As measured, YPd3 (Pm-3m) has a volume of 16.83 Å³/atom (diffraction). At the r2SCAN meta-GGA level, AuCu3-type YPd$_3$ shows a volume per atom of 17 Å^3/atom.
At the r2SCAN meta-GGA level, NiAs-type aluminium phosphide shows a volume per atom of 16 Å^3/atom.
At the HSE06 hybrid DFT level, the gallium aluminum oxide GaAlO$_3$ in #148 shows a volume per atom of 9 Å^3/atom.
At the r2SCAN meta-GGA level, the Nb-W-Sn compound Nb$_4$W$_5$Sn in #123 (spin-restricted) shows a volume per atom of 17 Å^3/atom.
According to r2SCAN+rVV10, AgI2 in R-3m has a volume per atom of 40 Å^3/atom.
According to optB86b-vdW, ordered BiBr$_{0.5}$Cl$_{0.5}$ in #8 has a volume per atom of 33 Å^3/atom.
According to r2SCAN meta-GGA, the thorium scandium silicide Th$_5$ScSi$_4$ in #83 has a volume per atom of 25 Å^3/atom.
When Ga2S3 (Cc) is measured, the volume is 21.34 Å³/atom (294 K, diffraction). At the r2SCAN meta-GGA level, gallium sesquisulfide in #44 shows a volume per atom of 22 Å^3/atom.